Simulation summary

According to LDA, Sc₂InGaS₆ in Cm (+2% biaxial strain in the (001) plane) has a hole effective mass mh* harmonically averaged over directions of 0.709 m0.

According to PBEsol, L10 PtNi in P4/mmm (at 4 GPa) has a wavenumber of the lowest-lying optical phonon at the Brillouin zone centre (negative if imaginary) of 200.5 cm-1.

At the LDA level, matlockite (PbFCl) in P4/nmm (-2.25% biaxial strain in the (001) plane) shows a wavenumber of the lowest-lying optical phonon at the Brillouin zone centre (negative if imaginary) of 56.97 cm-1.

According to PBEsol, InScAl₄N₆ in Cm has a mean atomic volume of 11.8 Å³/atom.

At the r2SCAN level, Al₂B₄N₃As₃ in P3m1 (on the lattice of Al2B4N3P3) (remark: doubtful) shows a D(E) averaged from about 0.4 eV below to about 0.4 eV above EF of 0.285 states/eV per atom.

At the r2SCAN level, Mg₂TlCd in F4̄3m shows a D(E) averaged from about 0.2 eV below to about 0.2 eV above EF of 0.442 states/eV per atom.

According to MACE-MPA-0 (machine-learned potential), RuPtCu₂Al₈ in C222 has a wavenumber of the lowest-lying optical phonon at the Brillouin zone centre (negative if imaginary) of 66.91 cm-1.

According to PBE, Li₂NiZrO₄ in C2/m (-0.8% uniaxial strain along [010]) has a mean atomic volume of 10.0 Å³/atom.

At the GFN1-xTB (tight binding) level, InGa5N6 in Cm (+3% uniaxial strain along [001]) shows a mean atomic volume of 13.8 Å³/atom.

At the MACE-MPA-0 (machine-learned potential) level, ordered Ge₀.₇₅Si₀.₂₅ in Pmn2₁ (+1.5% uniaxial strain along [001], other dimensions held) shows an E_strained − E_unstrained of 2.172 meV/atom and a uniaxial stress (tension positive) of 2.012 GPa.

At the PBEsol level, ordered Ga₀.₅Al₁.₅O₃ in R32 shows a relative energy vs. R3 ordering of 6.582 meV/atom.

According to PBEsol, ordered Mg₀.₅Zn₀.₅O in R3̄m (-0.8% uniaxial strain along [1-100]) has a wavenumber of the lowest-lying optical phonon at the Brillouin zone centre (negative if imaginary) of 161.1 cm-1, an average electronic part of the relative permittivity of 4.020 and an orientationally averaged refractive index in the long-wavelength limit of 2.005.

At the PBE level, BaAu5 in P6/mmm shows a mean atomic volume of 22.8 Å³/atom. Experiment gives BaAu5 (P6/mmm) a volume of 21.23 Å³/atom (diffraction).

According to vdW-DF-cx, Fe₂CrO₄ (chromium ferrite) in Imma has an E_form of -1.64 eV atom⁻¹.

At the HSE06@PBE level, NaPSeTe in P3m1 shows a calculated Eg (direct) of 0.336 eV.

According to HSE06@PBE, ordered Ge₀.₅Si₂.₅N₄ in I4̄ (+3% biaxial strain in the (001) plane, other dimensions held) has a calculated E_gap of 4.70 eV.